Simulation summary

defect chalcopyrite Ga2HgS4 was studied in BLYP, where its theoretical least direct gap equals 1.27 eV. In the lab, Ga2HgS4 (I-4) shows a smallest direct gap of 2.84 eV (thiogallate, 300 K, optical).
Within CAM-B3LYP, monoclinic InSb2S4Cl in #12 (on the r2SCAN+rVV10 structure) is found to have a theoretical least direct gap of 4.77 eV. As measured, it has a band gap of 1.8 eV (UV-vis diffuse reflectance).
Within B3LYP, BaZnOS in Cmcm (on the r2SCAN structure) is found to have a theoretical least direct gap of 4.04 eV.
Within PBE, trigonal CaI2 in #164 is found to have a theoretical least direct gap of 4.34 eV.
orthorhombic HgYCsSe3 in #63 (on the r2SCAN+rVV10 structure) was studied in evGW0, where its theoretical least direct gap equals 2.97 eV. As measured, HgYCsSe3 (Cmcm) has a band gap of 2.54 eV (orthorhombic, single crystal, (001) face, measured on (001) crystal face).
monoclinic CsSbS2 in #14 was studied in B3LYP (remark: it relaxed far from the starting structure), where its theoretical least direct gap equals 3.22 eV.
Hg3AsS4Br in P63mc (on the r2SCAN structure) was studied in HSE06 with spin-orbit coupling, where its theoretical least direct gap equals 2.57 eV.
Within HLE17, orthorhombic Lu7CsSe11 in #64 (on the r2SCAN+rVV10 structure) is found to have a theoretical least direct gap of 2.62 eV.